First-principles data

* V in P6/mmm: LDA (remark: without LO-TO splitting) highest-frequency Γ mode without LO–TO splitting 276 cm⁻¹
* Rh2CuAl in Fm-3m: MACE-MPA-0 (machine-learned potential) (remark: without LO-TO splitting) highest-frequency Γ mode without LO–TO splitting 268 cm⁻¹
* YZrZnCd in I4/mmm: PET-MAD-S 1.6 (machine-learned potential) (remark: without LO-TO splitting) highest-frequency Γ mode without LO–TO splitting 179 cm⁻¹
* InGa7Se6S2 in P3m1: PET-OMAD-S+D3(BJ) (machine-learned potential) (remark: without LO-TO splitting) highest-frequency Γ mode without LO–TO splitting 327 cm⁻¹
* CsSnFBr2 in P21/m, at 3 GPa: PBEsol (remark: without LO-TO splitting) highest-frequency Γ mode without LO–TO splitting 426 cm⁻¹
* CrFe4Ni in F-43m: PET-OMat-S (machine-learned potential) (remark: without LO-TO splitting) highest-frequency Γ mode without LO–TO splitting 417 cm⁻¹
* BeGePAs in I212121: PET-OMAD-S (machine-learned potential) (remark: without LO-TO splitting) highest-frequency Γ mode without LO–TO splitting 579 cm⁻¹
* Mg3ScAg4 in P4/mmm: MACE-MPA-0 (machine-learned potential) (remark: without LO-TO splitting) highest-frequency Γ mode without LO–TO splitting 214 cm⁻¹
* CsCuSi2 in P42/mmc: PBEsol (remark: without LO-TO splitting) highest-frequency Γ mode without LO–TO splitting 696 cm⁻¹
* Pt2AuCu in P4/mmm: EAM (force field) (remark: without LO-TO splitting) highest-frequency Γ mode without LO–TO splitting 214 cm⁻¹
* ScVO4 in P2/c, at 6 GPa: PBEsol (remark: without LO-TO splitting) highest-frequency Γ mode without LO–TO splitting 866 cm⁻¹ [measured: ScVO4 (I41/a) at ambient pressure: highest zone-centre phonon = 826.1 cm⁻¹ (powder, Raman)]
* NaSr2CsCl6 in R3, on the lattice of NaSr2TlCl6: PBEsol (remark: without LO-TO splitting) highest-frequency Γ mode without LO–TO splitting 254 cm⁻¹